When neutral V_{Al} in Al2 O4 Sn1 (space group Ama2) (42-atom cell, from the pure elements) is calculated with HSE06 hybrid DFT, the formation energy is 9.45 eV.
We ran r2SCAN50 on neutral V_{Sn} (4-fold site) in Mg1 O4 Sn1 Zn1 (space group Cm) (28-atom cell) and found that its net spin moment of the cell is 4 μB and its largest spin moment on one atom is 0.857 μB.
When Cr (space group Pm-3n) is calculated with HISS, the density of states within about 0.4 eV of the Fermi level is 0.349 states/eV per atom.
When Hf7NbIn4 (space group Cm) is calculated with GGA-PBEsol (remark: doubtful: it relaxed to a cell whose proportions differ from the given one's by over 8%), the formation energy is -0.17 eV/atom.
When ordered In0.6Al0.4P (space group Cm) is calculated with GGA-PBEsol, the longitudinal speed of sound in a polycrystal is 5.594 km/s, the transverse speed of sound in a polycrystal is 3.060 km/s and the elastic Debye temperature is 356.1 K.
When neutral Se_{Te} (site 2 of 3) in Cd6 S2 Se1 Te3 (space group P3m1) (36-atom cell, from the pure elements) is calculated with GGA-PBEsol, the formation energy is -0.48 eV.
Experiment gives TlBr (Pm-3m) a volume of 31.52 Å³/atom (diffraction). When TlBr (space group Cmcm) is calculated with r2SCAN+rVV10, the volume is 32.9 Å³/atom.
We ran r2SCAN meta-GGA on neutral V_{Rh} in Al5 Rh1 Zr1 (space group P4/mmm) (28-atom cell, from the pure elements) and found that its formation energy is 3.69 eV.
We ran SevenNet-l3i5 (machine-learned potential) on Fe1 Ti4 Zn1 (110) (space group P4/mmm) (4.2 Å film) and found that its surface energy is 1.36 J/m2.
We ran HSE12s on Cu1 Mo4 Nb5 (110) (space group P4/mmm) (9.1 Å film) and found that its density of states within about 0.2 eV of the Fermi level is 0.707 states/eV per atom.
We ran AM05 on TaPd (space group P4/mmm) and found that its density of states within about 0.2 eV of the Fermi level is 0.764 states/eV per atom and its mean Fermi velocity is 5.285 10⁵ m/s.
When Ba3 La1 O8 Ru1 Zn1 (space group Amm2) is calculated with r2SCAN meta-GGA (remark: doubtful), the hole mass (harmonic mean over directions) is 4.211 m_e.
We ran mTASK on a neutral S vacancy (next to 3 Nb) in PtNb2S4Se2 (space group C2/m) (27-atom cell) and found that its density of states within about 0.4 eV of the Fermi level is 0.225 states/eV per atom.
When Al1 Ca4 Ga1 Ir2 Rh2 (space group C2) is calculated with r2SCAN meta-GGA, the density of states within about 0.4 eV of the Fermi level is 0.434 states/eV per atom, the shear modulus (Hill average) is 39.60 GPa, the Young's modulus (Hill average) is 103.9 GPa, the energy of mixing from Ca2IrRhGa and Ca2IrRhAl in the Imm2 structure is 0.062 meV/atom, the Poisson's ratio (Hill average) is 0.311 and the longitudinal speed of sound in a polycrystal is 4.575 km/s.
We ran GGA-PBEsol on Y5Ru4Ga (space group P4/mmm) and found that its lowest optical phonon at the zone centre (negative if imaginary) is 43.27 cm⁻¹.
We ran vdW-DF3-opt1 on Ag2 Se1 Si1 Te2 (010) (space group Cmc21) (11.1 Å film) (remark: doubtful: it includes the strain energy of another functional's geometry) and found that its surface energy is 0.30 J/m2.
We ran LAK on Si2GeO6 (space group C222) (remark: doubtful: it includes the strain energy of another functional's geometry) and found that its energy of mixing from SiO2 and GeO2 in the P6222 structure is 4.195 meV/atom.
When a neutral Cl interstitial in PbCl2 (space group Fm-3m) (24-atom cell) is calculated with rVV10, the net spin moment of the cell is 1 μB and the largest spin moment on one atom is 0.355 μB.
When neutral Ga_{In} in Ga1 In1 Te3 (space group P1) (30-atom cell, from the pure elements) is calculated with GGA-PBEsol, the formation energy is -0.02 eV.
We ran r2SCAN meta-GGA on the (001) surface of Ti2Rh3 (space group I4/mmm) (14.9 Å film) and found that its mean distance to the nearest neighbour is 2.549 Å, its distance between the film's outermost nuclei is 13.15 Å and its shortest distance between two atoms is 2.500 Å.
We ran r2SCAN+SOC on Ge1 Ir2 La1 P1 (100) (space group P4/nmm) (4.1 Å film) (remark: doubtful) and found that its density of states within about 0.2 eV of the Fermi level is 0.663 states/eV per atom.
When Ga4 In1 P4 Sb1 (space group Cm) is calculated with PET-OMat-S (machine-learned potential), the formation energy is -0.30 eV/atom.
When As2 Ta1 W1 (space group Pmn21) is calculated with SevenNet-l3i5 (machine-learned potential), the volume is 17.1 Å³/atom.
When the (010) surface of Ca5MgS6 (space group C2/m) (11.8 Å film) is calculated with HSE12s, the theoretical band gap is 3.35 eV.